DFT results

At the r²SCAN level, SnGe (space group R-3m) (-1.5% biaxial strain in the (11-20) plane) shows a calculated band gap of 0.00 eV.
According to PBE+D3(BJ), orthorhombic zinc tin nitride (space group #33) has a calculated smallest direct gap of 0.197 eV.
At the LDA level, In$_{2}$Ga$_{3}$AlSb$_{6}$ (space group #156) (remark: doubtful: it includes the strain energy of another functional's geometry) shows a formation energy of -0.08 eV per atom.
At the MACE-MPA-0 (machine-learned potential) level, Sr$_{2}$ZrSnO$_{6}$ (space group #38) shows a volume of 14.3 Å³ per atom.
According to r²SCAN, Ba$_{2}$PbSnO$_{6}$ (space group #225) has a lowest optical phonon at the zone centre (negative if imaginary) of -103.9 cm⁻¹.
According to r²SCAN, Li$_{2}$TiSiO$_{5}$ (lithium titanosilicate) (space group #129) has a calculated smallest direct gap of 4.135 eV.
According to PBEsol, SiSn (space group Cm) (+2% biaxial strain in the (100) plane) has a lattice constant a of 13.93 Å, a lattice constant b of 4.299 Å, a lattice constant c of 7.485 Å, a density of 4.421 g/cm³, a mean distance to the nearest neighbour of 2.501 Å and a shortest distance from Si to its first shell of neighbours of 2.358 Å.
According to revTPSS, Pt$_{2}$NiCuAl$_{5}$ (space group #156) has a density of states within about 0.2 eV of the Fermi level of 0.488 states/eV per atom.
According to PET-OMat-S (machine-learned potential), ordered Ta$_{0.4}$Nb$_{0.6}$N (space group #187) has a shear modulus (Hill average) of 218.6 GPa, a Young's modulus (Hill average) of 537.0 GPa, an elastic constant C11 of 611.3 GPa, an elastic constant C12 of 191.5 GPa, an elastic constant C13 of 148.5 GPa and an elastic constant C33 of 772.7 GPa.
At the PBEsol level, La$_{2}$PtO$_{4}$ (space group #139) (with the lattice vectors of La$_{2}$CuO$_{4}$) (remark: doubtful) shows a density of states within about 0.2 eV of the Fermi level of 0.229 states/eV per atom.
According to MACE-MPA-0 (machine-learned potential), Al$_{3}$PAsSb (space group #44) has a volume of 24.2 Å³ per atom.
According to PBE, InScAl$_{2}$O$_{6}$ (space group #14) (ε$_{biax}$ = -1% in the (001) plane) has a lattice constant a of 8.426 Å, a lattice constant b of 5.085 Å, a lattice constant c of 5.186 Å, a density of 4.636 g/cm³, a mean distance to the nearest neighbour of 1.849 Å and a shortest distance from O to its first shell of neighbours of 1.772 Å.
At the vdW-DF-cx level, Sr2ScBiO6 (space group C2/c) shows an electron effective mass of 0.53 electron masses.
At the optB88-vdW level, tetragonal tin(II) oxide (ε$_{biax}$ = +2.4% in the (001) plane) shows a volume of 19.6 Å³ per atom. As measured, unstrained SnO (P4/nmm) has a volume of 18.13 Å³/atom (296 K, diffraction).
According to LDA, NaCl-type gadolinium monobismuthide (ε$_{biax}$ = +0.8% in the (111) plane) (remark: doubtful) has a density of states within about 0.2 eV of the Fermi level of 0.158 states/eV per atom and a spin polarisation near the Fermi level of 14.95 %.
At the HSE06@PBE level, CdHg$_{5}$Te$_{6}$ (space group #5) shows a calculated band gap of 0.88 eV.